## β′-MoO₃, substitutional Lu on the Mo site (site 1 of 2), 1 in every 8 substituted
HSE results
remark: doubtful
ΔE_sub: 2.5 eV

## SnZnSeTe, neutral Sn antisite on the Zn site in a sheet, 36-atom host supercell
HSE results
theoretical largest eigenvalue gap in the neighborhood of the Fermi level: 1.221 eV
theoretical ε(lowest unoccupied) − ε(highest occupied): 1.221 eV

## cubic WRu₂Zn in Fm3̄m, (110) surface, 6.4 Å thin film
BLYP results
work function Φ: 4.0 eV

## tetragonal AgGaAl₅ in P4/mmm, neutral vacancy on the Ga sublattice, relative to the pure elements, supercell of 28 atoms
rMS-RPBEl results
remark: doubtful
ΔE_f: 1.0 eV

## TaW3Mo4 in Immm, (100) surface, 7.9 Å film
GGA-PBEsol results
γ_surf: 3.9 J/m^2

## monoclinic CuI₂O₆ in P2₁/m, neutral vacancy on the O sublattice (site 3 of 4), relative to the pure elements, supercell of 36 atoms
rVV10 results
ΔE_f: 1.8 eV

## HfPdSi in P-62m
rev-vdW-DF2 results
remark: doubtful: it includes the strain energy of another functional's geometry
heat of formation: -0.9 eV per atom

## delafossite AgAlO2 in R-3m
r²SCAN results
lattice parameter a: 2.880 Å
c-axis lattice parameter: 18.39 Å
density ρ: 6.293 g/cm³
⟨d_NN⟩: 1.966 Å
min. internuclear distance: 1.917 Å
measured: a = 2.89, c = 18.27 Å (3-layer polytype, powder)